## C10H10Br2N2 (No. 2), pressure: 4 GPa
HISS results
computed smallest direct gap: 2.109 eV

## SnGe4S2Te3 (No. 8)
DFT-HSE06 results
computed smallest direct gap: 0.641 eV

## C8H5IN2O6 (No. 2)
HISS+SOC results
computed smallest direct gap: 3.530 eV

## MgPb3Sn2S6 (P3m1), -1% biaxial strain in the (0001) plane
DFT-HSE06 results
remark: doubtful: the gap is so narrow that the bands may be crossed or inverted
computed smallest direct gap: 0.512 eV

## Sr2SnPtO6 (No. 225)
sX-LDA results
computed smallest direct gap: 1.405 eV
median energy of the optical transitions: 8.479 eV

## PbTaNbV2O11 (No. 160)
DD-PBE0 results
computed smallest direct gap: 4.117 eV

## C4H9NO2Se (P-1), on the lattice of C4H9NO2S
HSE06+D3 results
computed smallest direct gap: 5.299 eV

## RbYS2 (No. 166)
HSE06@PBE results
computed smallest direct gap: 4.099 eV

## C8H6F3NO (No. 2), pressure: 4.5 GPa
evGW@r2SCAN results
computed smallest direct gap: 6.020 eV

## GeSiO4 (No. 65), at the lattice parameters of SnSiO4
DFT-HSE06 results
computed smallest direct gap: 3.206 eV
shear modulus (Hill average): 114.8 GPa
Young's modulus (Hill average): 263.5 GPa
Poisson's ratio (Hill average): 0.147
longitudinal speed of sound in a polycrystal: 7.722 km/s
transverse speed of sound in a polycrystal: 4.966 km/s

## C31H19N3 (Cc), -1.5% biaxial strain in the (001) plane, other dimensions held
HSE06+D3(BJ) results
computed smallest direct gap: 3.123 eV

## YCuP2Se6 (No. 163)
r2SCAN+D3(BJ) results
computed smallest direct gap: 1.147 eV

## delafossite AgInO2, biaxially strained by -3% in the (11-20) plane
DFT-r2SCAN results
computed smallest direct gap: 1.701 eV
observed: unstrained AgInO2 (3-layer polytype, R-3m): smallest direct gap = 3.0 eV (powder, diffuse reflectance)

## Mg2BeCd3Te6 (No. 156), ε_biax = -1.5% in the (0001) plane, all other strains zero
DFT-HSE06 results
computed smallest direct gap: 2.015 eV
hole mass (harmonic mean over directions): 0.346 m_e
energy relative to the unstrained cell: 4.628 meV/atom
mean in-plane stress, positive in tension: -1.445 GPa

## C16H8N2 (No. 2), pressure: 2 GPa
HSE06+D3 results
computed smallest direct gap: 2.036 eV
hole mass (harmonic mean over directions): 2.148 m_e

## bismuthinite (Bi2S3) (Pnma)
PBE0 results
computed smallest direct gap: 2.735 eV
observed: Bi2S3 (Pnma): smallest direct gap = 1.7 eV (electrodeposited film)

## ε-Bi2O3 (Pccn), -1% uniaxial strain along [100]
WC results
computed smallest direct gap: 2.288 eV
observed: unstrained Bi2O3 (β, tetragonal, P-421c): band gap = 2.58 eV

## CaSnCl4 (C2/m), +3.6% biaxial strain in the (100) plane
RS-DDH results
computed smallest direct gap: 4.746 eV

## BaSrAs2O6 (Cm)
DFT-PBEsol results
computed smallest direct gap: 1.618 eV

## Ba2CdO3 (No. 62)
DFT-HSE06 results
computed smallest direct gap: 3.458 eV

## anatase TiO2 (No. 141)
DFT-HSE06 results
computed smallest direct gap: 4.051 eV
median energy of the optical transitions: 8.053 eV
observed: smallest direct gap = 3.5 eV (anatase)

## C16H12Se2 (No. 4)
TASK results
computed smallest direct gap: 2.952 eV

## Ga2Al4N3P3 (Cm)
DFT-r2SCAN results
computed smallest direct gap: 0.780 eV

## Rb2ScAlF4Cl4 (No. 139)
DFT-HSE06 results
computed smallest direct gap: 6.131 eV